Calculated properties

| Compound | Space group | Case | experiment | Functional | Remark | Result |
|---|---|---|---|---|---|---|
| As₂SSc₃ | P3̄m1, No. 164 | - | - | r2SCAN+D3(BJ) | - | DOS near EF (about ±0.2 eV) 0.291 states/eV per atom |
| MgO₃Sn₂ | Pmm2, No. 25 | 2D form, 2 monolayers | - | HISS+SOC | doubtful | IP 3.75 eV |
| InGa3TeSe3 | P3m1 | I substituting for Se (site 2 of 3), 1 in 12 | - | r2SCAN+rVV10 | - | calculated occupied-unoccupied gap 0.000 eV |
| LaAu2In2 | I4/mmm | - | - | GGA-PBEsol | without LO-TO splitting | highest Γ-point phonon frequency 158 cm-1 |
| In₇P₂Sb₅ | Cm, No. 8 | neutral vacant In site (VIn) (site 7 of 7), 42 atoms per supercell | - | r2SCAN+rVV10 | - | largest on-site spin moment 0.529 μ_B |
| BaGe₃Sr | Cmcm, No. 63 | (001) slab, film thickness 8.4 Å | - | SG4 | - | vacuum work function 3.02 eV |
| Hf2MnRh | P4/mmm | (110) surface, 11.2 Å film | - | optB88-vdW | doubtful: it includes the strain energy of another functional's geometry | surface energy per unit area 2.41 J m⁻² |
| Ag₃CuIn₄Te₈ | P4̄, No. 81 | Bi dopant on a Te site (BiTe) (next to 1 Ag, 1 Cu and 2 In), 1/16 substitution | - | r²SCAN | - | cell length a 6.413 angstrom; length of lattice vector c 12.92 angstrom; average distance from the impurity site to the 4 nearest atoms 2.812 angstrom; relative change in volume per atom 0.284 % |
| Cu₃Mg₂Ni | R3̄m, No. 166 | Al dopant on a Mg site (AlMg), 1/8 substitution | - | GGA-PBEsol | - | energy of substitution -0.09 eV |
| CoIrO₆Pb | P312, No. 149 | neutral native Pb interstitial (Pbᵢ), 27-site supercell, all Δμ = 0 relative to the elemental phases | - | GGA-PBEsol | - | E_f 0.27 eV |
| Ag₆Al | R3̄, No. 148 | (0001) slab, film thickness 9.3 Å | - | MVS | - | DOS near EF (about ±0.2 eV) 0.298 states/eV per atom |
| Pd8AuIn2 | C2/m | (001) surface, 12.1 Å film | - | HSE06 | doubtful: it includes the strain energy of another functional's geometry | surface energy per unit area 1.41 J m⁻² |
| Ni2Si | Pmmn | neutral Ni vacancy (12-fold site), 36-atom cell | - | HSE06 | - | DOS near EF (about ±0.4 eV) 0.247 states/eV per atom |
| MnP-type PdSi | Pnma | - | formation enthalpy -57.7 kJ/mol, or -0.299 eV/atom (298 K) | r2SCAN+SOC | doubtful: it includes the strain energy of another functional's geometry | formation energy per atom -0.51 eV/atom |
| Hf₂P₅Ti₂ | C2/m, No. 12 | - | - | TPSS | - | DOS near EF (about ±0.4 eV) 0.384 states/eV per atom; excess enthalpy over a mechanical mixture of I4/m Ti₄P₅ and I4/m Hf₄P₅ 22.95 meV per atom |
| PtTe₂ | P6₃mc, No. 186 | 2D form, 4 monolayers | PtTe2 (1T, P-3m1): work function 4.65 eV (single crystal, (001) face, ultraviolet photoelectron spectroscopy) | HSE06+D3(BJ) | doubtful | vacuum work function 4.36 eV |